Computed values

compound & symmetry & system & experimental value & theory & remark & result \\
\hline
BeHg3TeS3 & Amm2 & - & - & r2SCAN meta-GGA & - & ΔEf -0.33 eV/atom \\
Al3GaBP5 & Cm & -2% uniaxial strain along [001] & - & TASK & - & calculated VBM–CBM gap 1.58 eV \\
Sr3Hf2Se7 & I4/mmm & - & - & DFT-LDA & doubtful: it includes the strain energy of another functional's geometry & ΔEf -1.64 eV/atom \\
ZnSe & R3m & - & ZnSe (F-43m): volume = 22.55 Å³/atom (diffraction) & Stillinger-Weber (force field) & - & volume 22.8 Å³/atom \\
Ca2MnSbO6 & C2/m & +3.6% shear strain between [001] and [010] & - & r²SCANh & not the ground state & net magnetization 0.40 μ_B/atom \\
PdAg2Zn2 & R-3m & - & - & PET-OMat-S (machine-learned potential) & - & lowest zone-centre optic mode frequency (negative when imaginary) 97.22 1/cm \\
ZrICl & P-1 & - & - & r²SCAN+D3(BJ) & - & hole conductivity effective mass (directional harmonic mean) 1.034 m_e; total energy with respect to the C2/m-ordered phase 14.86 meV per atom \\
Mg4STe3 & R3m & - & - & DFT (PBEsol) & - & θD^el 202.9 K \\
Ag2Sb2MnSe6 & C2/m & - & - & vdW-DF2 & - & net magnetization 0.34 μ_B/atom \\
MgGaF5 & C2/c & -1.2% biaxial strain in the (100) plane & - & G0W0+BSE & - & EB of the lowest-lying direct exciton 1.946 eV; lowest optically allowed excitonic transition energy 9.070 eV; RI at 589 nm (incl. excitons) 1.408 \\
TiTa2MoO6 & R3 & - & - & MACE-MPA-0 (machine-learned potential) & doubtful: it relaxed to a cell whose proportions differ from the given one's by over 8% & C11 226.7 GPa; C12 203.6 GPa; C13 172.9 GPa; C33 185.8 GPa; C44 20.43 GPa \\
Y6RuO12 & R-3 & - & - & r2SCAN meta-GGA & - & reflectivity at 589 nm 21.28 %; 589 nm refractive index 2.487; optical extinction coefficient at a wavelength of 589 nm 0.692; 193 nm refractive index 2.263; optical extinction coefficient at a wavelength of 193 nm 0.527 \\